{"compound": "WGeSi₂O₈", "space_group": "P3m1", "method": "DFT (r2SCAN)", "energy of formation [eV per atom]": -2.13}
{"compound": "CePdAs", "space_group": "P63/mmc", "method": "PET-OMat-S (machine-learned potential)", "energy of formation [eV per atom]": -1.12}
{"compound": "PtHf₄C₄Sn", "space_group": "P3m1", "method": "PET-OMat-S (machine-learned potential)", "energy of formation [eV per atom]": -0.23}
{"compound": "TiTaNi₂Al₄", "space_group": "Pmm2", "method": "SevenNet-0 (machine-learned potential)", "remark": "doubtful: it relaxed to a cell whose proportions differ from the given one's by over 8%", "energy of formation [eV per atom]": -0.41}
{"compound": "Cs₃CoBr₅", "space_group": "I4/mcm", "method": "DFT (r2SCAN)", "energy of formation [eV per atom]": -1.74}
{"compound": "CdHg₂Te₃", "space_group": "Cm", "method": "DFT-LDA", "remark": "doubtful: it includes the strain energy of another functional's geometry", "energy of formation [eV per atom]": -0.18}
{"compound": "Cu₃NF₃", "space_group": "Pm3̄m", "method": "PET-MAD-S 1.6 (machine-learned potential)", "energy of formation [eV per atom]": -0.84}
{"compound": "Ni₂InSb", "space_group": "P2₁", "method": "DFT (PBE)", "energy of formation [eV per atom]": -0.01}
{"compound": "ScAlN2", "space_group": "P3m1", "method": "MACE-MPA-0 (machine-learned potential)", "energy of formation [eV per atom]": -1.49}
{"compound": "MnPtCo₂Ni₄", "space_group": "Pmm2", "method": "DFT (PBE)", "remark": "doubtful: it includes the strain energy of another functional's geometry", "energy of formation [eV per atom]": -0.01}
{"compound": "AgCuO", "space_group": "Cmcm", "method": "DFT (PBE)", "energy of formation [eV per atom]": -0.26}
{"compound": "In₂GaSb₃", "space_group": "I4̄m2", "method": "PET-OMAD-S (machine-learned potential)", "energy of formation [eV per atom]": -0.08}
{"compound": "pyrite-type gold diantimonide", "observed": "formation enthalpy -19.5 kJ/mol (298 K)", "method": "DFT (PBE)", "energy of formation [eV per atom]": -0.08}
{"compound": "Sr₂ZrGeO₆", "space_group": "Fm3̄m", "method": "MACE-MPA-0 (machine-learned potential)", "energy of formation [eV per atom]": -2.91}
{"compound": "TiMoCo4", "space_group": "F-43m", "method": "DFT-LDA", "energy of formation [eV per atom]": -0.20}
{"compound": "HfTiVN₃", "space_group": "P3m1", "method": "rSCAN", "remark": "doubtful: it includes the strain energy of another functional's geometry", "energy of formation [eV per atom]": -1.71}
{"compound": "Sr₂InCrO₅", "space_group": "Ima2", "method": "PBE+U", "energy of formation [eV per atom]": -2.60}
{"compound": "ScVPSb", "space_group": "P6₃mc", "method": "SCAN", "remark": "doubtful: it includes the strain energy of another functional's geometry", "energy of formation [eV per atom]": -0.87}
{"compound": "TiReSe4", "space_group": "P-6m2", "method": "PBE+D3(BJ)", "energy of formation [eV per atom]": -0.57}
{"compound": "TaReS₂Se₂", "space_group": "P3m1", "method": "DFT-LDA", "remark": "doubtful: it includes the strain energy of another functional's geometry", "energy of formation [eV per atom]": -0.68}
{"compound": "HfNiSi2", "space_group": "P4/mmm", "method": "DFT (r2SCAN)", "energy of formation [eV per atom]": -0.40}
{"compound": "Tl2ZnHfS4", "space_group": "C2/m", "method": "MACE-MPA-0 (machine-learned potential)", "energy of formation [eV per atom]": -0.88}
{"compound": "CrNbTe4", "space_group": "P2/m", "method": "DFT-LDA", "energy of formation [eV per atom]": -0.22}
{"compound": "NbNiSi", "space_group": "F-43m", "method": "LAK", "energy of formation [eV per atom]": -0.30}
{"compound": "NiPt", "space_group": "P2", "observed": "NiPt (P4/mmm): formation enthalpy -0.096 eV/atom (298 K, calorimetry)", "method": "DFT (PBEsol)", "remark": "doubtful: it includes the strain energy of another functional's geometry", "energy of formation [eV per atom]": -0.03}
{"compound": "In₂Ga₃Sb₅", "space_group": "C2", "method": "DFT (PBE)", "energy of formation [eV per atom]": -0.14}
{"compound": "MgTl₂C₂", "space_group": "P3̄m1", "method": "PET-OMat-S (machine-learned potential)", "energy of formation [eV per atom]": 1.25}
{"compound": "CuIn₂SnO₆", "space_group": "P6̄m2", "method": "DFT (PBEsol)", "energy of formation [eV per atom]": -1.32}
{"compound": "Sn₂PbSi", "space_group": "R3m", "method": "DFT (PBEsol)", "energy of formation [eV per atom]": 0.23}
{"compound": "MoHfS4", "space_group": "P-6m2", "method": "SevenNet-l3i5 (machine-learned potential)", "remark": "doubtful: it includes the strain energy of another functional's geometry", "energy of formation [eV per atom]": -1.05}
{"compound": "Cs₂FCl", "space_group": "R3̄m", "method": "DFT (PBEsol)", "energy of formation [eV per atom]": -2.33}
{"compound": "ScVSiGe", "space_group": "Pmc2₁", "method": "SevenNet-l3i5 (machine-learned potential)", "energy of formation [eV per atom]": -0.45}